* rhombohedral NiO in R3̄m, biaxial ε_∥ = +3%, (0001) plane: rigid-ion Morse (force field) average volume per atom 9.6 A^3/atom [measured: unstrained NiO (Fm-3m): volume = 9.08 Å³/atom (diffraction)]
* rhombohedral NaBiH₆ in R3̄: DFT (PBEsol) (remark: doubtful) D(E) averaged from about 0.2 eV below to about 0.2 eV above E_F 0.075 states/eV per atom
* beta-SnTe, biaxial ε_∥ = -1%, (001) plane: DFT (PBEsol) (remark: without LO-TO splitting) ω_max(Γ) 49 1/cm [measured: unstrained SnTe (rock salt, Fm-3m): zone-centre TO phonon = 3.2 meV (4 K)]
* trigonal WMoS₃Te in P3m1: PET-OMat-S+D3(BJ) (machine-learned potential) average volume per atom 19.0 A^3/atom
* hexagonal HfC in P6₃/mmc: DFT (PBEsol) D(E) averaged from about 0.2 eV below to about 0.2 eV above E_F 0.230 states/eV per atom
* orthorhombic Co₂PtSi₆ in Immm, biaxial ε_∥ = -2.25%, (100) plane: DFT (PBEsol) longest center-to-vertex distance in the Si coordination polyhedron 2.953 Å, lattice strain Δd/d_0 of the (100) planes 2.221 %
* monoclinic In₃Ga₂AlN₆ in Cm: AM05 m_h* (harmonic average over directions) 0.237 m_e
* cubic Sb in Fm3̄m: DFT-LDA D(E) averaged from about 0.2 eV below to about 0.2 eV above E_F 0.687 states/eV per atom, ⟨v_F⟩ 14.03 10⁵ m/s